When Zn6CdTe7 in R3m is calculated with MACE-MPA-0 (machine-learned potential), the V/N is 30.8 Å3/atom.
We ran MACE-MPA-0 (machine-learned potential) on Ni2HfB2 in Fmmm and found that its V/N is 10.2 Å3/atom.
We ran PBEsol on Cu4CdMgO6 in Pmm2 and found that its V/N is 10.7 Å3/atom.
We ran LDA on KHg2-type Al2Sr and found that its V/N is 23.6 Å3/atom.
When ZnMnLa2N in P4/mmm is calculated with PBEsol, the V/N is 20.0 Å3/atom.
When In2AuPd in P-3m1 is calculated with MACE-MPA-0 (machine-learned potential), the V/N is 22.1 Å3/atom.
When Pb3SnLa4O4 in I4mm is calculated with HSE06, the V/N is 24.0 Å3/atom.
When In3Pd2Cu in P4/mmm is calculated with r2SCAN+SOC, the V/N is 17.2 Å3/atom.
We ran PET-OMat-S (machine-learned potential) on strontium oxide in Pm-3m and found that its V/N is 15.5 Å3/atom. Experimentally, SrO (Fm-3m) has a volume of 14.99 Å³/atom (diffraction).
When Sc3VRu4 in P4/mmm is calculated with SOGGA, the V/N is 15.1 Å3/atom.
We ran MACE-MPA-0 (machine-learned potential) on CuCsCl2 in R-3m and found that its V/N is 45.4 Å3/atom.
We ran WC on ordered Sc0.5Al0.5N in P4/mmm (+1.2% biaxial strain in the (001) plane) and found that its V/N is 10.1 Å3/atom.
When copper monotelluride in P4_2/mnm is calculated with MS-B86bl, the V/N is 24.9 Å3/atom. Measurements on CuTe (Pmmn) find a volume of 21.37 Å³/atom (diffraction).
We ran PBEsol on Sn2CGe in R3m and found that its V/N is 21.8 Å3/atom.
We ran PBEsol on Ag2MgGeS4 in P-42m and found that its V/N is 21.8 Å3/atom.
When GaAuZr in F-43m is calculated with WC, the V/N is 20.2 Å3/atom.